compound & space group & functional & V/N [Å3/atom] & experimental value \\
\hline
Ga$_{3}$AlN$_{4}$ & #6 & PBE & 11.5 & - \\
TaW2Mo & Cmm2 & PET-OMAD-S (machine-learned potential) & 16.0 & - \\
AlIn$_{3}$AsSb$_{3}$ & #160 & PET-OMat-S (machine-learned potential) & 33.0 & - \\
Sn$_{3}$S$_{5}$Se & #146 & PET-OMat-S+D3(BJ) (machine-learned potential) & 23.2 & - \\
ZrTiSi$_{2}$ & #31 & PBE & 16.3 & - \\
CuAlI4 & C2/m & PBE+D3(BJ) & 30.5 & - \\
Sc$_{3}$In$_{2}$N$_{5}$ & #12 & PBE & 12.2 & - \\
Al3In3SbAs4P & Cm & RPBE & 28.0 & - \\
NbN & I41md & rSCAN & 11.1 & NbN (Fm-3m): volume 10.47 Å³/atom (diffraction) \\
Y$_{2}$ScNbO$_{7}$ & #8 & PBE & 16.1 & - \\
thorium digermanide & #65 & PBEsol & 22.7 & - \\
B$_{4}$AsN$_{3}$ & #215 & LDA & 7.5 & - \\